First-principles data

We ran the study of a defect (r²SCAN, against HSE06's band edges) on the arsenic interstitial (As_i) in trigonal AlSiCN (P3m1) and found that its defect formation energy at mid-gap under the most favorable growth conditions is 9.53 eV and its energy to form the interstitial from its elemental reservoir at a mid-gap Fermi level is 9.53 eV.

We ran r²SCAN+rVV10 on Ca2PI (R-3m) and found that its net magnetization is 0.00 μB/atom.

We ran DFT (r2SCAN) on cubic Gd3Cu3Sb4 (I-43d) and found that its average volume per atom is 22.2 Å3/atom.

We ran r²SCAN+rVV10 on trigonal Sc3Ni2Ir(01-11) surface (P-3m1) and found that its work function Φ is 3.42 eV.

When Ca2Bi (I4/mmm) is calculated with DFT (r2SCAN), the heat of formation is -0.93 eV/atom.

We ran DFT (r2SCAN) on the (111) surface of (NH4)2NaInF6 (Fm-3m) (remark: perhaps lowered by a distortion) and found that its γ_surf is 0.42 J m-2.

We ran r²SCAN+rVV10 on tetragonal Sc3Sb2 (P4/nmm) and found that its elongation of the Wulff shape is 1, its flatness of the minimum-surface-energy crystal shape is 1.236, its relative area of the most exposed facet family in the Wulff construction is 56 %, its Wulff-averaged surface energy is 0.94 J m-2, its formation energy E_f of 5 nm NPs is -0.804 eV/atom and its equilibrium crystal shape (ECS) sphericity Ψ is 0.87.

We ran DFT (r2SCAN) on orthorhombic Y2Zn3Si (Pmc21) and found that its heat of formation is -0.58 eV/atom.

When orthorhombic CaPtZn2 (Cmcm) is calculated with DFT (r2SCAN), the K_0 is 58 GPa.

When the (105) surface of CaY2O2 (I4/mmm) is calculated with r²SCAN+rVV10, the γ_surf is 0.84 J m-2.

We ran DFT (r2SCAN) on cubic CdBe26Se27 (F-43m) (nonmagnetic calculation) and found that its average volume per atom is 17.6 Å3/atom.

When NaLi3SiO4 (I4/m) is calculated with DFT (r2SCAN), the average volume per atom is 10.0 Å3/atom. Experiment gives NaLi3SiO4 (I41/a) a volume of 10.20 Å³/atom (293 K, diffraction).